Computed values

crystal, symmetry, case, functional, remark, result, experiment
spinel CuRh2S4, Fd-3m, -, DFT (r2SCAN), -, ΔHf -0.58 eV atom⁻¹, -
CsBa2Bi2O7, I4mm, -, DFT (r2SCAN), -, ΔHf -1.87 eV atom⁻¹, -
ZrVO4, P2/c, -, Boltzmann equation in r²SCAN+U, without scattering by spins, "lattice thermal conductivity anisotropy κ_max/κ_min at 300 K (r2SCAN+U, BTE) 1.74; lowest directional κL at 300 K (r2SCAN+U, phonon BTE) 6.12 W m⁻¹ K⁻¹; average lattice thermal conductivity at 300 K from the Boltzmann transport equation with r2SCAN+U 8.71 W m⁻¹ K⁻¹", -
rhombohedral Hf3YN4, R-3m, -, DFT (PBEsol), -, ΔHf -1.90 eV atom⁻¹, -
orthorhombic OsSr2O3, Immm, -, DFT (r2SCAN), -, volume per atom 15.2 A^3/atom, -
cubic K3AsS3 (potassium thioarsenite), P213, -, hybrid DFT (HSE06), -, calculated energy band gap 3.58 eV, -
monoclinic AlCd2CuS4, Cm, -, hybrid DFT (HSE06), -, ΔHf -0.81 eV atom⁻¹, -
cubic Ga8As7P, F-43m, -, ensemble Monte Carlo (on r²SCAN's valleys corrected by HSE06), -, average electron transit velocity for the first 50 nm traveled in a 100 kV/cm field 4.65 10⁷ cm/s; electron vd (100 kV/cm) 0.77 10⁷ cm/s, -
rhombohedral diantimony triselenide, -, temperature: 300, "self-consistent phonons (a learned potential corrected by r²SCAN+D4, on DFT's structure as the potential relaxed it when warm)", -, "static frequency of the softest supercell mode at 300 K from SCPH with an r2SCAN-corrected MLIP 16 cm-1; lowest static phonon frequency among unit-cell-doubling modes at 300 K from SCPH using an r²SCAN-corrected interatomic potential 16 cm-1; static frequency of the lowest Γ-point optical phonon at 300 K from SCPH with an r2SCAN-corrected potential 47 cm-1; σ^A (300 K, SCPH, r²SCAN-corrected MLIP, incl. zero-point motion) 0.34; volume at 300 K from SCPH with an r2SCAN-corrected machine-learned potential 27.88 A^3/atom; vibrational free energy at 300 K from SCPH with an r2SCAN-corrected potential -58.0 meV per atom", Sb2Se3 (Pnma): volume 27.09 Å³/atom (diffraction)
orthorhombic Bi2TeS2, Pnma, -, r²SCAN+rVV10, -, volume per atom 28.3 A^3/atom, -
Be2Ge2AsP3, C2, -, r²SCANh, -, ΔHf -0.32 eV atom⁻¹, -
trigonal Mo2C (molybdenum hemicarbide), P-31m, -, r²SCAN+rVV10, -, ΔHf -0.13 eV atom⁻¹, Mo2C (cph metal sublattice): formation enthalpy -46 kJ/mol (298 K)
InSn2I5, I4/mcm, (211) surface, r²SCAN+rVV10, -, surface formation energy 0.23 J/m2, -
monoclinic TaCuO3, C2/m, -, r²SCAN's bands fitted to HSE06's (with spin-orbit coupling), -, band gap used in the calculation (HSE06 with spin-orbit coupling) 2.91 eV, -
orthorhombic Mn2ScSiC, Cmcm, -, DFT (r2SCAN), -, highest magnetic moment on any atom 1.57 Bohr magnetons; spontaneous magnetization 0.60 T; Fermi-level spin polarization magnitude 6 %; energetic preference for ferromagnetism over the lowest-lying alternative ordering 21 meV per magnetic atom, -
NiV2S4, C2/m, -, DFT (r2SCAN), -, magnetic moment 0.29 μB/atom, -